Simulation summary

Sc2AlN3 (space group Immm), +3.6% uniaxial strain along [010] | HSE06 | lattice constant a: 3.043 Å | lattice constant b: 4.593 Å | lattice constant c: 9.111 Å | density: 4.145 g/cm³ | mean distance to the nearest neighbour: 2.112 Å | shortest distance from Al to its first shell of neighbours: 2.073 Å
monoclinic ZnSnPb2Se4 (space group Pm), in the Pb2SnZnS4 lattice | HSE06 | computed band gap: 1.06 eV
orthorhombic Au2Ag4Y4CaSr (space group Imm2) | optB88-vdW | energy of formation: -0.56 eV/atom
Sc2ZrGaC (space group P4/mmm) | MACE-MPA-0 (machine-learned potential) | elastic constant C44: 83.88 GPa | Poisson's ratio (Hill average): 0.190 | longitudinal speed of sound in a polycrystal: 6.768 km/s | transverse speed of sound in a polycrystal: 4.186 km/s | elastic Debye temperature: 525.3 K
tetragonal AgAsN2 (space group I-42d) | LDA (remark: doubtful) | hole mass (harmonic mean over directions): 1.358 m_e
orthorhombic AGSe (space group Pmn2_1) | LAK | density of states within about 0.2 eV of the Fermi level: 0.030 states/eV per atom
Cd4SnGeO8 (space group C2/m), +1.5% biaxial strain in the (010) plane, other dimensions held | PBEsol | energy relative to the unstrained cell: 5.730 meV/atom | mean in-plane stress, positive in tension: 4.465 GPa
K4Na2PAs (space group P-6m2) | HSE06 | computed band gap: 0.82 eV
tetragonal IrDySi3 (space group I4mm), uniaxial strain ε = +2% along [100] | PET-OMat-S (machine-learned potential) | volume: 17.3 Å³/atom
orthorhombic Al2PtIr (space group Pmmm) | MACE-MPA-0 (machine-learned potential) (remark: without LO-TO splitting) | top optical phonon: 363 cm-1
tetragonal Nb2LuLaO8 (space group I-4) | PBEsol (remark: doubtful: the cell and its end members may not have kept one structure) | energy of mixing from LaNbO4 and LuNbO4 in the I41/a structure: 20.34 meV/atom
rhombohedral ordered Mg0.5Cd0.5S (space group R3m) | PET-MAD-S 1.6+D3(BJ) (machine-learned potential) | mean lattice thermal conductivity at 300 K: 12.58 W/(m K) | lattice thermal conductivity across the c axis at 300 K: 14.18 W/(m K) | lattice thermal conductivity along the c axis at 300 K: 9.378 W/(m K) | mean lattice thermal conductivity at 300 K with a single isotope of each element: 13.05 W/(m K)
rock-salt InN (space group Fm-3m), -2.4% biaxial strain in the (110) plane | PBEsol (remark: without LO-TO splitting) | top optical phonon: 358 cm-1; vs expt.: InN (F-43m): highest zone-centre phonon = 457 cm⁻¹ (film, Raman scattering)
Pb4Se3Te (space group Imm2) | PBEsol | lowest optical phonon at the zone centre (negative if imaginary): 16.69 cm⁻¹
tetragonal Mg4NaPAs2 (space group P4/mmm) | optPBE-vdW (remark: doubtful: the cell is unstable against strain in DFT) | elastic constant C11: 87.07 GPa | elastic constant C12: 13.60 GPa | elastic constant C13: 7.89 GPa | elastic constant C33: 51.83 GPa | elastic constant C44: -17.58 GPa
orthorhombic InAgSr (space group Imm2) | PBEsol (remark: without LO-TO splitting) | top optical phonon: 139 cm-1
monoclinic scandium tantalate (space group P2/c), in the ScBiO4 lattice | r²SCAN0 | computed band gap: 6.49 eV
trigonal Co3Fe2Ge (space group P-3m1) | PBEsol (remark: without LO-TO splitting) | top optical phonon: 268 cm-1
rhombohedral Al3In4Sb6As (space group R3m) | r2SCAN | density: 5.033 g/cm³ | mean distance to the nearest neighbour: 2.718 Å | lattice constant a: 4.472 Å | lattice constant c: 76.89 Å | mean distance from the Sb site to its 4 nearest neighbours: 2.758 Å
rhombohedral Sn4PbTe5 (space group R-3m) | r2SCAN (remark: doubtful) | mean electron mass: 0.13 m_e
rock-salt HfC (space group Fm-3m), +1% biaxial strain in the (111) plane | r2SCAN | lattice constant a: 4.664 Å | density: 12.47 g/cm³ | mean distance to the nearest neighbour: 2.332 Å | shortest distance from C to its first shell of neighbours: 2.332 Å | longest distance from C to its first shell of neighbours: 2.332 Å | strain normal to the (111) plane: -0.467 %; vs expt.: unstrained HfC (NaCl type, Fm-3m): a = 4.646 Å; unstrained HfC (fcc, Fm-3m): density = 12.67 g/cm³
VMo2S4 (space group C2/m) | r2SCAN (remark: not the ground state) | energy of formation: -0.98 eV/atom
Sr3Y2Ag2O5Se2 (space group I4/mmm) | TASK | hole mass (harmonic mean over directions): 1.083 m_e
tetragonal AlCa2Sr (space group P4/mmm) | r2SCAN | phonon-limited resistivity at 300 K: 25.7 μΩ cm
cubic Al2La6O (space group Fm-3m) | r2SCAN (remark: without LO-TO splitting) | top optical phonon: 274 cm-1
GaInO3 II | DD-r²SCANH | computed smallest direct gap: 4.582 eV; vs expt.: GaInO3 (β-Ga2O3 type, C2/m): band gap = 3.3 eV (approximate)
rhombohedral AlPd2La (space group R-3m) | PET-OMAD-S (machine-learned potential) | elastic constant C44: 13.93 GPa | Poisson's ratio (Hill average): 0.381 | longitudinal speed of sound in a polycrystal: 3.729 km/s | transverse speed of sound in a polycrystal: 1.634 km/s | elastic Debye temperature: 201.2 K
cubic InPd2Zn (space group Fm-3m) | BEEF-vdW | density of states within about 0.2 eV of the Fermi level: 0.374 states/eV per atom | mean Fermi velocity: 9.770 10⁵ m/s
hexagonal Zr4C2SbP (space group P-6m2) | PET-OMat-S (machine-learned potential) | energy of formation: -0.99 eV/atom
D019 InNi3, uniaxial strain ε = -2.4% along [1-100] | PBEsol+DMFT | largest lasting moment of a d shell in the paramagnet: 0.192 μB | largest instantaneous moment of a d shell: 1.005 μB | mass enhancement of the quasiparticles: 1.845
cubic ordered PdAl0.75Ga0.25 (space group Im-3m) | r²SCAN+rVV10 | density of states within about 0.4 eV of the Fermi level: 0.291 states/eV per atom | energy of mixing from PdAl and PdGa in the Pm-3m structure: 2.814 meV/atom
tetragonal Ag5Zr (space group P4/mmm) | PET-OMat-S (machine-learned potential) (remark: without LO-TO splitting) | top optical phonon: 168 cm-1